* trigonal GaAl2As3 (space group P3m1), with the lattice vectors of InAl2As3: PBEsol calculated smallest direct gap 0.612 eV
* ZnGa2SeSTe2 (space group P1): PBEsol+U atomic volume 25.7 Å³/atom
* orthorhombic CaNiAu (space group Imma): HSE06 density of states within about 0.2 eV of the Fermi energy 0.283 states/eV per atom
* monoclinic Na2Li4AcScP4 (space group C2/m): r²SCAN (remark: doubtful) effective mass of electrons 0.56 m0
* HfPt5 (space group P2/m): r²SCAN length of lattice vector a 3.956 Å, unit cell dimension b 4.017 Å, c-axis length 6.315 Å, ρ_calc 20.11 g/cm^3, mean NN distance 2.777 Å, mean separation ⟨d⟩ between hafnium and its 12 closest neighbors 2.809 Å
* SrCu3Zn2 (space group P6/mmm), on the lattice of SrRh3Zn2: r²SCAN density of states within about 0.2 eV of the Fermi energy 0.330 states/eV per atom, orientationally averaged unscreened plasma frequency 6.623 eV, ωp (basal plane) 5.426 eV, c-axis Drude plasma frequency 8.528 eV, orientation-averaged ρλ product 11.25 10⁻¹⁶ Ω m², ρ0λ within the basal plane 15.52 10⁻¹⁶ Ω m²
* SiC (space group Imm2), at 10 GPa: MEAM (force field) atomic volume 9.6 Å³/atom [experiment: SiC (R3m) at ambient pressure: volume 10.36 Å³/atom (diffraction)]
* CuCNS (space group P63mc): PBEsol average high-frequency dielectric constant 4.985, n∞ (orientational average) 2.233, birefringence (ne − no) 0.591
* Ge4SeTe3 (space group Cmmm): HSE06 (remark: without LO-TO splitting) maximum zone-center phonon frequency (no LO-TO splitting) 180 cm^-1
* tetragonal B3N2P (space group I-4m2), under uniaxial strain of +4.5% in the [100] direction, other dimensions fixed: HSE06@PBE calculated smallest direct gap 2.257 eV
* hexagonal LaAgO2 (space group P63/mmc): r²SCAN (remark: without LO-TO splitting) maximum zone-center phonon frequency (no LO-TO splitting) 622 cm^-1
* orthorhombic Ca2Rh2Hg (space group Immm), with the lattice vectors of Ca2Rh2Zn: optB88-vdW density of states within about 0.2 eV of the Fermi energy 0.542 states/eV per atom